Calculated properties

SrSiO4H2 (Cc, monoclinic)
functional: HSE06 with spin-orbit coupling where it matters, at 300 K
density-of-states mass of the electrons in HSE06: 0.44 mₑ

AlCd2SbCl4 (I41/a, tetragonal)
functional: r2SCAN+rVV10
density: 3.61 g/cm³
cohesive energy: 2.99 eV/atom

TlNaKRbF6 (P-1, triclinic)
functional: HSEsol
calculated band gap: 5.7 eV

NiAs2O4 (P42/mbc, tetragonal)
functional: r2SCAN+U+rVV10
calculated least direct gap: 3.27 eV

Sm6Ge2OsS14 (P3)
functional: r²SCAN
remark: 4f moments left out
magnetic moment: 0.0 μB/atom

Be5Cd2Hg3Te10 (C2, monoclinic)
functional: r2SCAN+rVV10
formation energy: -0.4 eV/atom

Zr4SiCN4 (R3m, rhombohedral)
functional: r²SCAN
shear modulus: 174 GPa
Young's modulus: 423 GPa

AuNb2C (R-3m, rhombohedral)
functional: r²SCAN
magnetic moment: 0.0 μB/atom

Zr3O (P63/mcm, hexagonal)
functional: r²SCAN
mean surface energy of the equilibrium shape: 1.85 J/m²
flatness of the equilibrium shape: 1
elongation of the equilibrium shape: 1.07
sphericity of the equilibrium shape: 0.96
formation energy of a 5 nm particle: -1.177 eV per atom

chalcopyrite SnMgP2(110) surface
functional: r2SCAN+rVV10
surface energy: 0.9 J/m2

Ta8SbSe (P4mm, tetragonal)
functional: a learned potential, on a structure that the potential relaxed and DFT didn't
volume by a learned potential, on a structure that it relaxed and DFT didn't: 18.68 Å³ per atom
formation energy by a learned potential, on a structure that it relaxed and DFT didn't: -0.197 eV per atom
energy above rivals by a learned potential, on a structure that it relaxed and DFT didn't: 63 meV per atom

LiNa3F4 (Pm-3m, cubic)
functional: r²SCAN
volume: 11 Å³/atom

Hg8Cu16Si7PoTe32 (P-42m, tetragonal)
functional: HSEsol
volume: 28 Å³/atom

Nb4TiSe10 (Pm, monoclinic)
functional: r2SCAN+rVV10
formation energy: -1.0 eV/atom

AlInCl4 (P212121, orthorhombic)
functional: r²SCAN
volume: 31 Å³/atom
measured: AlInCl4 (Pnma): volume 29.78 Å³/atom (298 K, diffraction)

Ta2Ba4Se9 (C2/c, monoclinic)
functional: r²SCAN
formation energy: -1.7 eV/atom